Calculated properties

| Compound | Space group | System | Functional | Remark | Result | lab value |
|---|---|---|---|---|---|---|
| trigonal ordered Ge₀.₂₅Sn₀.₂₅Si₀.₅O₂ | No. 143 | - | DFT (r2SCAN) | - | computed direct band gap 3.372 eV | - |
| Ce2NiSi3 | P-6m2 | -1.5% uniaxial strain along [11-20] | DFT (PBEsol) | - | energy difference ΔE with respect to the unstrained lattice 1.650 meV atom⁻¹; uniaxial stress (tension positive) -1.859 GPa | - |
| Ga6TeSe2S3 | - | sheet, +1.6% uniaxial strain along a shortest lattice vector | DFT (PBEsol) | doubtful | ionization potential 6.04 eV | - |
| cubic GdScFe₄ | No. 216 | under 6 GPa | DFT (PBEsol) | not the ground state | unit-cell edge length a 6.895 Å; ρ 8.625 g/cm3; mean nearest-neighbor separation 2.573 Å; shortest Fe nearest-neighbour distance 2.430 Å; maximum first-shell bond length around iron 2.445 Å; ΔV/V -3.907 % | - |
| V₄AlC₃ MAX phase | - | +4.5% (0001) biaxial strain, out-of-plane dimension fixed | DFT (PBE) | - | mean nearest-neighbor separation 2.182 Å; shortest C nearest-neighbour distance 2.045 Å; maximum first-shell bond length around carbon 2.152 Å | - |
| orthorhombic ordered In₀.₄Al₀.₆P | No. 44 | biaxial ε∥ = +2%, (100) plane | DFT (PBEsol) | - | unit-cell edge length a 3.927 Å; b-axis length 20.32 Å; unit-cell edge length c 5.733 Å; ρ 3.379 g/cm3; mean nearest-neighbor separation 2.422 Å; shortest P nearest-neighbour distance 2.387 Å | - |
| c-BN | - | - | PET-OMat-S+D3(BJ) (machine-learned potential) | - | bulk modulus K 378 GPa | bulk modulus = 400 GPa (zinc blende, 300 K, adiabatic, derived from elastic constants) |
| rocksalt ZrC | - | - | PET-OMat-S (machine-learned potential) | - | bulk modulus K 218 GPa | bulk modulus = 223.1 GPa |
| cubic double perovskite Ba₂YNbO₆ | - | biaxial ε∥ = +0.75%, (110) plane | RPBE | - | computed direct band gap 3.022 eV | unstrained Ba2YNbO6 (Fm-3m): band gap = 3.8 eV (powder, diffuse reflectance) |
| tetragonal ordered Hf₀.₅Zr₀.₅GeO₄ | No. 119 | - | MACE-MPA-0 (machine-learned potential) | - | Hill shear modulus 76.73 GPa; aggregate Young's modulus Y (VRH) 203.4 GPa; elastic stiffness coefficient c11 329.8 GPa; elastic stiffness coefficient c12 75.82 GPa; elastic stiffness coefficient c13 137.7 GPa; elastic stiffness coefficient c33 415.0 GPa | - |
| hexagonal ordered NiSe₀.₅Te₀.₅ | No. 187 | - | revPBE | - | electronic DOS in a window of about ±0.2 eV centered on the Fermi energy 0.659 states/eV per atom; mean Fermi speed 4.129 10⁵ m/s | - |
| orthorhombic IrNiGeSi | No. 31 | sheared by +3% between the [010] and [001] axes | MACE-MPA-0 (machine-learned potential) | - | energy difference ΔE with respect to the unstrained lattice 4.265 meV atom⁻¹; shear stress component 3.201 GPa | - |
| beta′-NbRu | - | under 20 GPa | DFT (PBEsol) | - | mean Fermi speed 5.005 10⁵ m/s | - |
| CoNi4Si10 | R-3m | - | r2SCAN+rVV10 | - | electronic DOS in a window of about ±0.4 eV centered on the Fermi energy 0.213 states/eV per atom | - |
| Hg5Sn | R32 | +3% uniaxial strain along [0001] | DFT (PBE) | - | V/N 26.7 Å^3/atom | - |
| tetragonal Ce₂Sb | No. 139 | - | DFT (PBE) | - | V/N 29.4 Å^3/atom | volume = 30.65 Å³/atom (293 K, diffraction) |